First-principles data

NdLuO3 (neodymium lutetium oxide) in Pnma, #62 | r2SCAN+rVV10 (remark: 4f levels left out) | theoretical band gap 5.00 eV
ordered RbTe0.5S0.5 in Pnma, #62 | r2SCAN+rVV10 | elongation of the equilibrium shape 1.26 | flatness of the equilibrium shape 1.088 | share of the equilibrium shape on its main form of face 45 % | mean surface energy of the equilibrium shape 0.29 J/m² | formation energy of a 5 nm particle -0.992 eV per atom | sphericity of the equilibrium shape 0.92
MgCdZn2Te4 (magnesium cadmium zinc telluride) in I-42m, #121 | r2SCAN+rVV10 | energy of formation -0.64 eV/atom
M'-type YTaO4 | DFT-r2SCAN | net moment 0.00 μB/atom
V5GaC2 (vanadium gallium carbide) in Immm, #71, temperature: 300 | Boltzmann equation in PET-MAD, on a structure that the potential relaxed and DFT didn't (remark: without scattering by electrons; metallic, and in good metals electrons carry most of the heat; the lattice part leaves out scattering by electrons, so may be too high) | lattice thermal conductivity along b at 300 K by the Boltzmann equation in a learned potential 22.64 W/(m K) | lattice thermal conductivity along c at 300 K by the Boltzmann equation in a learned potential 17.23 W/(m K)
PbPtBr6 in C2/c | r2SCAN+rVV10 | volume 29.6 Å³/atom
(001) scheelite-type YVO4 surface in I4_1/a, #88 | HSE06, as a correction to r2SCAN+rVV10 | ionisation energy by HSE06 8.30 eV | electron affinity by HSE06 at the most stable face 3.90 eV
Sr3CdS4 in P-43m | DFT-r2SCAN | density 3.10 g/cm³ | energy above competing phases 291 meV/atom | cohesive energy 4.04 eV/atom
Ti6Cr7 intermetallic in R-3m, #166 | DFT-PBEsol | net moment 0.00 μB/atom
Pd4Cu intermetallic in I4/m, #87 | DFT-r2SCAN | largest atomic moment 0.31 μB | magnetisation 0.20 T | size of the spin polarisation at Fermi level 60 % | lead of parallel spins over the best other order 7.7 meV per magnetic atom
Ti3Al2 intermetallic in R-3m, #166 | DFT-r2SCAN | volume 16.5 Å³/atom
ErNiSi3 (erbium nickel silicide) in Cmmm, #65 | DFT-r2SCAN | energy of formation -0.71 eV/atom
Sc5Ge4 in Cmce, (201) surface | DFT-r2SCAN | surface energy 1.43 J/m2
NaBiTi2O6 (sodium bismuth titanium oxide) in R3, #146 | DFT-r2SCAN | bulk modulus 120 GPa
NiCuAl intermetallic in P3m1, #156 | DFT-r2SCAN | energy of formation -0.39 eV/atom
La2IrGe2 in C2/m | DFT-r2SCAN | bulk modulus 80 GPa
stannite Cu2HgGeS4 | DFT-HSE06 | energy of formation -0.41 eV/atom
Ca2Ga2O2Se3 in Pbcn | DFT-HSE06 | energy of formation -1.71 eV/atom
Sr2CuSn3 intermetallic in Fmmm, #69 | DFT-r2SCAN | bulk modulus 45 GPa
Nd3CuGe2 (neodymium copper germanide) in Pnma, #62, (100) facet | DFT-r2SCAN | surface energy 1.07 J/m2
Hg2GeTe4 in I-4, #82 | evGW0 | theoretical band gap 0.90 eV; vs measured: band gap = 0.4 eV (polycrystal, Goldsmid-Sharp estimate from the measured Seebeck maximum)
Ca2Nd2FeNb3O14 in P2/c, #13, fluorine interstitial | r2SCAN+U (remark: with one O atom pushed out of its site, with the framework broken) | binding energy of one added F atom 0.83 eV
BaMg2P2 (barium magnesium phosphide) in P-3m1, #164 | r2SCAN+rVV10 | energy of formation -1.13 eV/atom
PdSiSe3 in C2/m | DFT-r2SCAN | density 3.94 g/cm³ | energy above competing phases 172 meV/atom | cohesive energy 3.57 eV/atom